## orthorhombic scandium cobalt nickel oxide (ScCoNiO₄) (Pmc2₁)
PBE+U results
largest single-site spin moment (m_max): 1.980 Bohr magnetons

## tetragonal calcium lead aluminum sulfide (CaPbAl₄S₈) (P422)
PET-MAD-S 1.6 (machine-learned potential) results
V/N: 22.7 Å^3/atom

## hexagonal FeCoSn₂ intermetallic (P6/mmm)
DFT-PBE results
V/N: 17.6 Å^3/atom

## Ga3SbN4 (P3m1)
r²SCAN+SOC results
V/N: 12.9 Å^3/atom

## Mg2PdZn (P4/mmm), -3% uniaxial strain along [110]
DFT-PBE results
remark: without LO-TO splitting
highest Γ-point phonon frequency: 280 1/cm

## rhombohedral InAsNi₂O₆ (R3)
DFT-PBE results
largest single-site spin moment (m_max): 1.431 Bohr magnetons

## InAlN2 (P-6m2)
DFT-PBEsol results
a-axis lattice constant: 3.555 Å
c-axis length: 4.600 Å
ρ_calc: 5.601 g cm⁻³
average nearest-neighbor distance ⟨dNN⟩: 2.053 Å

## WMoO6 (P21), -1% biaxial strain in the (001) plane
DFT-PBEsol results
strain energy: 0.321 meV atom⁻¹
mean in-plane stress (negative in compression): -0.484 GPa

## orthorhombic Pt₅PdGe₂Si (Amm2), external pressure of 9 GPa
DFT (LDA) results
N(E) within ~0.2 eV of EF: 0.217 states/eV per atom

## germanium(II) selenide, 2D sheet
DFT-PBEsol results
E_vac − E_VBM: 4.31 eV

## rhombohedral manganous sulfide (R3̄m), uniaxially strained by +1.6% along [0001], zero transverse strain
WC results
largest single-site spin moment (m_max): 4.130 Bohr magnetons
strain energy: 1.728 meV atom⁻¹
σ_uniaxial (tensile > 0): 2.076 GPa
expt.: unstrained MnS (α, Fm-3m): ordered moment = 5 μB (for Mn, low temperature, neutron diffraction)

## rhombohedral barium iron titanium oxide (BaFe₂TiO₆) (R3), +1% axial strain in the [0001] direction
PET-OMat-S (machine-learned potential) results
strain energy: 0.702 meV atom⁻¹
σ_uniaxial (tensile > 0): 1.715 GPa

## rhombohedral Li₂TaSbO₆ (R3)
DFT (LDA) results
reciprocal of the direction-averaged inverse hole effective mass: 1.956 m₀

## β-tritin tetranitride (P6₃/m)
DFT (LDA) results
average electron effective mass: 0.14 m₀

## monoclinic Ga₂Al₂P₃As (Pm), under biaxial strain of +3.6% in the (100) plane, other dimensions fixed
DFT-PBEsol results
remark: doubtful
one-third of the trace of the high-frequency dielectric tensor: 10.80
direction-averaged n(0): 3.286

## trigonal lithium calcium aluminium fluoride (P3̄1c)
GLLB-SC results
computed bandgap energy: 13.78 eV
expt.: band gap = 12.65 eV (single crystal, synchrotron VUV reflection and luminescence excitation spectra)

## hexagonal lanthanum thorium ruthenium boride (LaThRu₆B₄) (P6/mmm), -1% (101̄0) biaxial strain
DFT (r2SCAN) results
N(E) within ~0.4 eV of EF: 0.644 states/eV per atom
strain energy: 3.270 meV atom⁻¹
mean in-plane stress (negative in compression): -4.062 GPa

## hexagonal LaPd₅ intermetallic (P6/mmm)
DFT-PBEsol results
bulk modulus: 150 GPa

## CuGaBr4 (C2/m), -1% uniaxial strain along [010]
DFT (LDA) results
V/N: 22.5 Å^3/atom

## monoclinic titanium tungsten oxide (TiWO₅) (Cc)
PET-MAD-S 1.6 (machine-learned potential) results
lowest ω_opt(Γ) (< 0 if imaginary): 91.91 1/cm

## tetragonal strontium hafnium zirconium oxide (Sr₂HfZrO₆) (P4/mmm), in the unit cell of Sr₂HfTiO₆
DFT-PBEsol results
remark: doubtful
reciprocal of the direction-averaged inverse hole effective mass: 1.164 m₀

## hexagonal erbium cobalt silicide (ErCo₄Si) (P6̄m2)
MACE-MPA-0 (machine-learned potential) results
elastic tensor component C44: 70.69 GPa
Poisson's ratio from the Hill-averaged bulk and shear moduli: 0.328
longitudinal wave speed cL in a polycrystal: 5.246 km s⁻¹
transverse acoustic velocity vT in polycrystalline form: 2.655 km s⁻¹
Debye temperature ΘD from the average sound velocity: 370.8 K

## tetragonal bismuth indium nitride (BiInN₂) (P4/mmm)
PET-MAD-S 1.6 (machine-learned potential) results
lowest ω_opt(Γ) (< 0 if imaginary): -159.4 1/cm

## gallium monosulfide, 2D sheet, uniaxial strain of +0.5% in the sheet plane, transverse to the shortest primitive vector
RPBE results
E_vac − E_VBM: 6.02 eV